Calculated properties

Task: estimate the r2SCAN meta-GGA result for rock-salt HfC.
Answer: bulk modulus 246 GPa
In the lab, it shows a bulk modulus of 241 GPa (298 K).

Task: estimate the r²SCAN+U result for rubidium nickel gold fluoride (RbNiAuF6) (space group I-4, no. 82).
Answer: energy of formation -1.9 eV per atom

Task: estimate the r2SCAN meta-GGA result for magnesium copper arsenide (MgCuAs) (space group F-43m, no. 216).
Answer: volume 17 Å³ per atom
Experimentally, MgCuAs (P4/nmm) has a volume of 16.31 Å³/atom (diffraction).

Task: estimate the r2SCAN meta-GGA result for lead titanium technetium oxide (Pb2TiTcO6) (space group Pc, no. 7).
Answer: largest atomic moment 1.48 μB, magnetisation 0.00 T and lead of parallel spins over the best other order -274 meV per magnetic atom

Task: estimate the DFT (PBE) result for cesium gold bromide (Cs2AuBr) (space group Fm-3m, no. 225).
Answer: net moment 0.0 μB per atom

Q: What does r²SCAN+U give for lithium iron oxide (Li4FeO5) (space group I4/m, no. 87)?
A: The energy of formation is -1.7 eV per atom.

Q: What does r2SCAN meta-GGA give for cesium sodium copper selenide (CsNaCuSe3) (space group P-62m, no. 189)?
A: The volume is 33 Å³ per atom.

Q: What does HSE06 hybrid DFT give for mercury tungsten oxide (Hg2WO4) (space group C2/c, no. 15)?
A: The calculated least direct gap is 2.78 eV.